DFT results

At the PBE level, trigonal AlCHfTa [P-3m1, No. 164] (+2.4% uniaxial strain along [0001]) shows an atomic volume of 15.7 Å³/atom.
When unstrained Ba3In2O6 (I4/mmm) is measured, the volume is 17.33 Å³/atom (diffraction). According to PBE, tetragonal Ba3In2O6 [I4/mmm, No. 139] (-0.8% biaxial strain in the (100) plane) has an atomic volume of 17.7 Å³/atom.
At the GFN1-xTB (tight binding) level, zinc-blende AlP [F-43m, No. 216] shows an atomic volume of 21.5 Å³/atom.
As measured, As2Nb (C2/m) has a volume of 18.01 Å³/atom (295 K, diffraction). At the PET-OMat-S (machine-learned potential) level, monoclinic As2Nb [C2/m, No. 12] shows an atomic volume of 18.6 Å³/atom.
According to PBE, orthorhombic NbRe [Cmmm, No. 65] has an atomic volume of 16.2 Å³/atom.
At the EAM (force field) level, monoclinic Al2TaTi [P2/m, No. 10] shows an atomic volume of 17.5 Å³/atom.
According to PBE+D3(BJ), monoclinic PtSe4Zr [P2/c, No. 13] has an atomic volume of 22.5 Å³/atom.
At the PET-OMat-S (machine-learned potential) level, rhombohedral CdPbTe2 [R-3m, No. 166] (+0.75% biaxial strain in the (0001) plane) shows an atomic volume of 32.3 Å³/atom.
According to MACE-MPA-0+D3(BJ) (machine-learned potential), Pb2TiSnO6 [P4mm] has an atomic volume of 13.2 Å³/atom.
As measured, unstrained BaFCl (P4/nmm) has a volume of 23.25 Å³/atom (diffraction). At the PET-OMat-S (machine-learned potential) level, matlockite-type BaFCl [P4/nmm] (+2.4% biaxial strain in the (001) plane) shows an atomic volume of 24.8 Å³/atom.
According to LDA, cubic MgNbO3 [Pm-3m, No. 221] has an atomic volume of 12.5 Å³/atom.
At the Stillinger-Weber (force field) level, tetragonal Cd2Se3Zn [I-4m2, No. 119] shows an atomic volume of 25.9 Å³/atom.
According to PBE, HfTiSi2O8 [I-4m2] (+1.2% biaxial strain in the (001) plane) has an atomic volume of 10.7 Å³/atom.
At the PW91 level, rhombohedral Ge2PbSi [R3m, No. 160] (-3% uniaxial strain along [1-100]) shows an atomic volume of 27.5 Å³/atom.
According to LDA, gamma′-AlNi3 has an atomic volume of 10.6 Å³/atom.
According to MACE-MPA-0 (machine-learned potential), rhombohedral As4Ga4InSb [R3m, No. 160] has an atomic volume of 26.1 Å³/atom.
At the PET-OMat-S (machine-learned potential) level, monoclinic Mn3O8V [C2/m, No. 12] shows an atomic volume of 9.9 Å³/atom.
As measured, unstrained MnO3Sn (R-3) has a volume of 12.02 Å³/atom (diffraction). At the PET-OMat-S (machine-learned potential) level, ilmenite-type MnO3Sn (+1.5% uniaxial strain along [1-100]) shows an atomic volume of 12.7 Å³/atom.
When Zr3O (R-3c) is measured, the volume is 17.83 Å³/atom (diffraction). At the r²SCAN level, Zr3O [R-3c] shows an atomic volume of 18.0 Å³/atom.
According to PBEsol, tetragonal NbRu2Ta [P4/mmm, No. 123] (+1.5% biaxial strain in the (001) plane) has an atomic volume of 15.7 Å³/atom.
Experimentally, unstrained AlLaO3 (Pm-3m) has a volume of 11.08 Å³/atom (diffraction). At the PW91 level, cubic perovskite AlLaO3 (+0.8% uniaxial strain along [111]) shows an atomic volume of 11.2 Å³/atom.
At the SevenNet-l3i5 (machine-learned potential) level, monoclinic GeSiSn [Cm, No. 8] (-0.8% biaxial strain in the (100) plane) shows an atomic volume of 25.7 Å³/atom.
According to PBEsol, monoclinic AlAs5In6Sb2 [Cm, No. 8] (-1% uniaxial strain along [010]) has an atomic volume of 29.0 Å³/atom.
According to Stillinger-Weber (force field), tetragonal S5Se2Zn7 [I-4m2, No. 119] has an atomic volume of 20.7 Å³/atom.